Calculated properties

Task: estimate the DFT (PBEsol) result for triclinic Mn2WCo3Pt3Ni3 (space group P-1).
Answer: average DOS within approximately ±0.4 eV of the Fermi level 0.968 states/eV per atom, degree of spin polarisation around E_F 8.98 %, isotropic shear modulus μ (Hill approximation) 126.7 GPa, VRH Young's modulus 322.9 GPa, highest Γ-point phonon frequency of the simulation cell 279.2 cm-1 and maximum site-projected spin moment 3.261 μB

Q: What does PET-OMat-S (machine-learned potential) give for IrRh3Cu (space group Cm)?
A: The Θ_D (elastic) is 404.5 K.

Task: estimate the r2SCAN+D3(BJ) result for orthorhombic PtNO2F6 (space group Cmmm) (at p = 1.5 GPa).
Answer: volume 12.0 Å3/atom

Task: estimate the PET-OMAD-S (machine-learned potential) result for tetragonal LiGaSnS4 (space group I-4).
Answer: K_0 25 GPa

Q: What does BEEF-vdW give for rhombohedral CdHg2S2Se (space group R3m)?
A: The second-order elastic constant C44 is 11.03 GPa, the Hill-averaged Poisson ratio is 0.363, the longitudinal wave velocity of the polycrystalline aggregate is 3.091 km/s, the isotropic aggregate V_S is 1.433 km/s and the Θ_D (elastic) is 156.8 K.

Task: estimate the PET-OMat-S (machine-learned potential) result for trigonal InAl3B2As6 (space group P3m1).
Answer: ΔE_f -0.05 eV per atom

Q: What does DFT (PBEsol) give for Al2CO (space group I-42d)?
A: The ΔE_f is -1.25 eV per atom.

Task: estimate the DFT (PBEsol) result for orthorhombic W3TaRh2 (space group Fmm2) (remark: without LO-TO splitting).
Answer: highest-frequency Γ mode without LO–TO splitting 345 cm-1

Q: What does r2SCAN+D3(BJ) give for monoclinic V2PtS4Se2 (space group C2/m)?
A: The average DOS within approximately ±0.2 eV of the Fermi level is 0.341 states/eV per atom, the degree of spin polarisation around E_F is 54.20 % and the maximum site-projected spin moment is 1.218 μB.

Task: estimate the PET-MAD-S 1.6 (machine-learned potential) result for Bi2O2Se (space group I4/mmm) (+1% uniaxial strain along [001]).
Answer: volume 18.7 Å3/atom
When unstrained Bi2O2Se (I4/mmm) is measured, the volume is 18.49 Å³/atom (diffraction).

Q: What does DFT (PBEsol) give for KNaAu2S2 (space group Amm2)?
A: The softest optical mode frequency at q = 0 (negative if unstable) is 41.05 cm-1, the relative permittivity ε_r (electronic contribution, averaged over directions) is 5.293 and the long-wavelength refractive index n_∞ averaged over polarisation directions is 2.300.

Q: What does DFT (PBEsol) give for Sr2CaPd3Si6 (space group C2/m)?
A: The softest optical mode frequency at q = 0 (negative if unstable) is 68.59 cm-1.

Task: estimate the DFT (PBEsol) result for tetragonal Fr2K2OBrCl (space group I4mm).
Answer: volume 34.6 Å3/atom

Q: What does HSE06 hybrid DFT give for tetragonal BeOsSi (space group I4mm)?
A: The average electron effective mass is 0.50 m₀.

Q: What does DFT (PBEsol) give for orthorhombic MgPb4S5 (space group Immm)?
A: The Θ_D (elastic) is 239.1 K.

Q: What does MACE-MPA-0 (machine-learned potential) give for rhombohedral InGa4P2As3 (space group R3m)?
A: The softest optical mode frequency at q = 0 (negative if unstable) is 39.69 cm-1.

Q: What does SOGGA give for tetragonal ZrMoRu (space group I4mm)?
A: The volume is 16.4 Å3/atom.

Q: What does MS-B86bl give for SrZrO3 (space group R3c)?
A: The calculated bandgap is 3.97 eV.

Task: estimate the r2SCAN meta-GGA result for trigonal In2GaN3 (space group P-3m1).
Answer: volume 11.6 Å3/atom

Task: estimate the PET-OMat-S (machine-learned potential) result for zinc-blende BeO.
Answer: lattice thermal conductivity at 300 K, averaged over x, y and z 358.2 W m-1 K-1 and direction-averaged lattice contribution to the thermal conductivity at 300 K with every element isotopically pure 367.5 W m-1 K-1
When BeO (P63mc) is measured, the thermal conductivity is 220 W/(m K).

Task: estimate the rVV10 result for rhombohedral MgHg2ZnSe4 (space group R3m) (ε_[0001] = +0.8%, uniaxial).
Answer: energy difference ΔE with respect to the unstrained lattice 0.315 meV atom⁻¹ and uniaxial stress (tension positive) 0.447 GPa

Task: estimate the PET-OMAD-S (machine-learned potential) result for tetragonal Y2HfIn3 (space group P4/mmm).
Answer: K_0 68 GPa

Task: estimate the HSE06 hybrid DFT result for tetragonal HgZnPb2Bi4 (space group I-4).
Answer: calculated bandgap 0.00 eV

Task: estimate the PBE0+SOC result for tetragonal CdIn2S4 (space group I-42m).
Answer: calculated direct gap E_g,dir 3.002 eV
In the lab, CdIn2S4 (Fd-3m) shows a smallest direct gap of 2.5 eV (300 K, reflectivity).